HSEsol+SOC run on Hf2TaNbGe2 [No. 71] finished: computed band gap = 0.00 eV
r2SCAN+D3(BJ)-ATM run on AgIrS2 [No. 164] finished: E_form = -0.35 eV atom⁻¹
DFT-PBEsol run on anhydrous copper nitroprusside (FeCuC5N6O), -2.4% equibiaxial strain in (001) (remark: without LO-TO splitting) finished: highest-frequency Γ mode without LO–TO splitting = 2288 cm-1
DFT-HSE06 run on ZrGeSb [No. 129], +1% uniaxial strain parallel to [001] finished: atomic volume = 21.0 Å^3/atom
DFT-HSE06 run on Pb2Zn2SeSTe2 [No. 6] (remark: without LO-TO splitting) finished: highest-frequency Γ mode without LO–TO splitting = 279 cm-1
DFT-HSE06 run on BaCaMo4O8 [No. 38], +2.4% uniaxial strain parallel to [001] finished: computed band gap = 0.00 eV
HSE03 run on Sr2Mg4Pt2SnPb [No. 38] finished: density of states N(E) averaged over approximately EF ± 0.4 eV = 0.461 states/eV per atom, SrMg2PtSn–SrMg2PtPb mixing energy (I4mm endmembers as reference) = 1.161 meV/atom
DFT-HSE06 run on Hg3PbS4 [P-43m] finished: harmonic average of the effective mass of holes over crystal directions = 1.312 m_e
DFT-PBEsol run on BaNiO3 [No. 186], +2% biaxial strain in (0001), no Poisson relaxation finished: ⟨dNN⟩ = 2.058 Å, minimum first-shell coordination distance d_min of O = 1.869 Å, longest O–X distance (X = first-shell neighbor) = 1.874 Å
DFT-r2SCAN run on LiAuF4 [No. 12] finished: atomic volume = 13.0 Å^3/atom; vs measured: LiAuF4 (C2/c): volume = 12.22 Å³/atom (diffraction)
PBEsol+DMFT run on CrB3 [No. 166] finished: largest long-lived d-shell local moment in the paramagnetic state = 0.063 μB, largest instantaneous d-electron local moment = 1.847 μB, quasiparticle mass renormalization = 1.159
DFT-HSE06 run on Hf2Mo3Pt [No. 166] finished: bulk modulus B = 219 GPa
DFT-r2SCAN run on Rb4AuBr2Cl [No. 10] finished: lattice parameter along the a axis = 8.395 Å, unit cell dimension b = 4.839 Å, length of lattice vector c = 8.419 Å, volumetric mass density = 3.778 g/cm³, ⟨dNN⟩ = 3.401 Å, lattice parameter β (conventional cell) = 109.4 degrees
PBEsol0 run on ZnS [No. 156] finished: computed band gap = 3.94 eV; vs measured: ZnS (phase not stated): band gap = 3.6 eV (bulk)
N12 run on ScAlN2 [P4/mmm], +1.6% biaxial strain in the (001) plane, other dimensions held finished: computed Eg^dir = 0.645 eV
DFT-HSE06 run on K2CdSnS4 [No. 121], external pressure of 4.5 GPa finished: computed band gap = 3.40 eV; vs measured: K2CdSnS4 (monoclinic) at ambient pressure: band gap = 2.2 eV